Simulation summary

[vdW-DF] Mg2HgS2Se (space group P3m1): atomic volume = 27 A^3/atom
[LAK] GeSb2S4 (space group R3m), +0.5% uniaxial strain along [0001]: electron band mass = 0.28 m₀
[PBEsol] V3Co (space group Pm-3n), +0.8% biaxial strain in the (001) plane (remark: doubtful): density of states within about 0.2 eV of the Fermi energy = 0.774 states/eV per atom
[PBE+rVV10L] CdCl2-type CoCl2, +1.6% uniaxial strain along [11-20], other dimensions held: maximum local spin moment = 2.526 Bohr magnetons [lab value: unstrained CoCl2 (rhombohedral, R-3m): ordered moment = 3.1 μB (for Co, neutron diffraction)]
[PBEsol] AgIn3 (space group I4/mmm), +1% biaxial strain in the (001) plane: density of states within about 0.2 eV of the Fermi energy = 0.409 states/eV per atom, average Fermi velocity = 12.76 10⁵ m/s, ΔE vs. the undeformed cell = 1.020 meV/atom, mean biaxial stress (tension positive) = 0.994 GPa
[PBE] Ge2N2O (space group Cmc21), +2.4% biaxial strain in the (100) plane: atomic volume = 15 A^3/atom [lab value: unstrained Ge2N2O (Cmc21): volume = 13.68 Å³/atom (diffraction)]
[rSCAN] H3OBr, free-standing 2D crystal: electron affinity χ = 2.0 eV
[PET-MAD-S 1.6 (machine-learned potential)] Re2N3F3 (space group C2), +1.5% uniaxial strain along [001], other dimensions held: ΔE vs. the undeformed cell = 1.862 meV/atom, σ (uniaxial, tension positive) = 2.994 GPa
[B3LYP] Ruddlesden–Popper Na2La2Ti3O10: calculated band gap E_g = 4.0 eV [lab value: band gap = 3.5 eV (powder)]
[MACE-MPA-0 (machine-learned potential)] Cu2TlSe2 (space group I4/mmm): atomic volume = 22 A^3/atom
[PBEsol] AuAg (space group Pm), +1.5% shear strain between [010] and [001]: calculated band gap E_g = 0.0 eV
[PBEsol] C15 YAl2, at 2 GPa: density of states within about 0.2 eV of the Fermi energy = 0.621 states/eV per atom
[r2SCAN+rVV10] Si7C6Ge (space group R3m), at 8 GPa (remark: doubtful: the k-mesh, or the interpolation on it, may be too coarse): density of states within about 0.4 eV of the Fermi energy = 0.132 states/eV per atom
[PBE] HfGeO4 (space group Cmmm), on the lattice of TiGeO4: static dielectric constant κ = 17
[PBE+D4] CuInTe2 (space group C2/m), -0.5% biaxial strain in the (100) plane: density of states within about 0.2 eV of the Fermi energy = 0.630 states/eV per atom, average Fermi velocity = 6.096 10⁵ m/s, ΔE vs. the undeformed cell = 0.196 meV/atom, mean biaxial stress (tension positive) = -0.403 GPa
[PET-MAD-S 1.6 (machine-learned potential)] GaAlNP (space group Cm): atomic volume = 15 A^3/atom
[r2SCAN] HfZn3 (space group I4/mmm): density of states within about 0.2 eV of the Fermi energy = 0.298 states/eV per atom
[LDA] MgBe2N2 (space group P-3m1): C33 = 447.8 GPa, C44 = 173.9 GPa, isotropic Poisson ratio (VRH) = 0.153, longitudinal acoustic velocity (polycrystalline average) = 11.94 km/s, S-wave velocity of the polycrystalline material = 7.640 km/s, elastic-constant Debye temperature T_D = 1284 K
[PBE] Al2PAs (space group R3m), +1.5% uniaxial strain along [11-20]: calculated E_g^dir = 1.973 eV
[PET-OMAD-S (machine-learned potential)] YTiZr2 (space group P3m1), -1% biaxial strain in the (0001) plane: ΔE vs. the undeformed cell = 2.036 meV/atom, mean biaxial stress (tension positive) = -1.468 GPa
[PBEsol] YAlO3 (space group Cm) (remark: doubtful): directionally averaged hole effective mass (harmonic mean) = 2.696 m₀
[LDA] CuPt (space group P4/mmm), at 6 GPa (remark: doubtful): density of states within about 0.2 eV of the Fermi energy = 0.910 states/eV per atom
[PET-OMat-S+D3(BJ) (machine-learned potential)] CuAu-ordered InGaP2: atomic volume = 23 A^3/atom
[PET-OMAD-S (machine-learned potential)] Ti3Mo5CN7 (space group Cm), +3.6% biaxial strain in the (010) plane: atomic volume = 10 A^3/atom